Computed values

At the DFT-r2SCAN level, beryllium tungsten nitride (Be$_{3}$WN$_{4}$) [Pmn2$_{1}$, no. 31] shows a mean atomic volume of 8.9 Å³ per atom.
At the DFT-r2SCAN level, intermetallic ReFeNi$_{2}$ [Cmcm, no. 63] shows a mean atomic volume of 11.7 Å³ per atom.
At the r²SCAN+rVV10 level, Bi2Cu2Se5 [R-3m] shows a mean atomic volume of 24.8 Å³ per atom.
At the r²SCAN+U level, cobalt scandium zirconium oxide (CoScZrO$_{5}$) [Cc, no. 9] shows a mean atomic volume of 11.0 Å³ per atom.
According to DFT-r2SCAN, Sr$_{3}$Si$_{2}$O$_{7}$ [I4/mmm, no. 139] has a mean atomic volume of 11.1 Å³ per atom.
At the r²SCAN+rVV10 level, barium selenide (BaSe) [Immm, no. 71] shows a mean atomic volume of 32.4 Å³ per atom. Measurements on BaSe (Fm-3m) find a volume of 35.94 Å³/atom (diffraction).
At the r²SCAN+rVV10 level, ordered CuTe$_{0.2}$S$_{0.8}$ [P$\bar{3}$m1, no. 164] shows a mean atomic volume of 17.9 Å³ per atom.
According to DFT-r2SCAN, strontium aluminum tungsten nitride (Sr$_{3}$AlWN$_{5}$) [P1, no. 1] has a mean atomic volume of 16.3 Å³ per atom.
At the r²SCAN+U+rVV10 level, FeTa$_{2}$WO$_{6}$F$_{6}$ [R$\bar{3}$, no. 148] shows a mean atomic volume of 13.6 Å³ per atom.
According to r²SCAN+U+rVV10, YBiCoO6 [Pna21] has a mean atomic volume of 11.7 Å³ per atom.
According to r²SCAN+rVV10, ruthenium gold phosphide (RuAu$_{3}$P$_{3}$) [P2$_{1}$/c, no. 14] has a mean atomic volume of 16.6 Å³ per atom.
According to DFT-r2SCAN, barium titanium arsenide (BaTiAs$_{2}$) [P2$_{1}$/m, no. 11] has a mean atomic volume of 27.2 Å³ per atom.
At the DFT-r2SCAN level, Cr2ReC [R-3m] shows a mean atomic volume of 10.9 Å³ per atom.
According to r²SCAN+rVV10, VAg2As2 [C2/m] has a mean atomic volume of 16.6 Å³ per atom.
According to r²SCAN+rVV10, zinc indium selenide (Zn$_{2}$In$_{2}$Se$_{5}$) [Pc, no. 7] has a mean atomic volume of 25.4 Å³ per atom.
At the DFT-r2SCAN level, ordered Ba$_{0.5}$Sr$_{0.5}$HfN$_{2}$ [P4mm, no. 99] shows a mean atomic volume of 17.3 Å³ per atom.
According to DFT-r2SCAN, niobium sulfide (Nb$_{2}$S$_{5}$) [P2$_{1}$/m, no. 11] has a mean atomic volume of 20.4 Å³ per atom.
At the r²SCAN+U level, strontium manganese oxide (Sr$_{3}$MnO$_{5}$) [P4/nmm, no. 129] shows a mean atomic volume of 13.9 Å³ per atom.
At the DFT-r2SCAN level, rock salt ZrN [Fm$\bar{3}$m, no. 225] shows a mean atomic volume of 12.1 Å³ per atom. Experiment gives it a volume of 11.99 Å³/atom (diffraction).
According to r²SCAN+rVV10, ZnScInSe4 [Imma] has a mean atomic volume of 24.1 Å³ per atom.
According to r²SCAN+rVV10, ZrSnS3 [Pnma] (no spin) has a mean atomic volume of 25.2 Å³ per atom. When ZrSnS3 (Pnma) is measured, the volume is 23.63 Å³/atom (295 K, diffraction).
At the r²SCAN+U+rVV10 level, manganese gallium chloride (MnGa$_{2}$Cl$_{8}$) [Pc, no. 7] shows a mean atomic volume of 25.5 Å³ per atom.
According to DFT-r2SCAN, intermetallic LaCr$_{3}$Sn [P2$_{1}$/m, no. 11] has a mean atomic volume of 20.8 Å³ per atom.
According to r²SCAN+rVV10, silver mercury indium telluride (AgHg$_{2}$InTe$_{4}$) [I$\bar{4}$2m, no. 121] has a mean atomic volume of 34.1 Å³ per atom.
According to DFT-r2SCAN, scandium zirconium oxide (Sc$_{2}$ZrO$_{5}$) [P2$_{1}$/c, no. 14] has a mean atomic volume of 13.5 Å³ per atom.
At the r²SCAN+rVV10 level, SiAs$_{2}$S$_{5}$ [P2$_{1}$2$_{1}$2$_{1}$, no. 19] shows a mean atomic volume of 26.5 Å³ per atom.
According to DFT-r2SCAN, indium tungsten oxide (In$_{4}$WO$_{5}$) [P4/nmm, no. 129] has a mean atomic volume of 17.7 Å³ per atom.
According to DFT-r2SCAN, PdSc2O4 [P21/c] has a mean atomic volume of 11.5 Å³ per atom.
At the r²SCAN+rVV10 level, InAlSe$_{2}$S [I4$_{1}$/amd, no. 141] shows a mean atomic volume of 22.8 Å³ per atom.
According to r²SCAN+U+rVV10, CrRuSbO7 [P1] has a mean atomic volume of 11.5 Å³ per atom.
At the r²SCAN+rVV10 level, SnMo$_{3}$SiN$_{5}$ [P$\bar{1}$, no. 2] shows a mean atomic volume of 11.8 Å³ per atom.
At the DFT-r2SCAN level, Sc$_{2}$SeS$_{2}$ [C2/m, no. 12] shows a mean atomic volume of 22.3 Å³ per atom.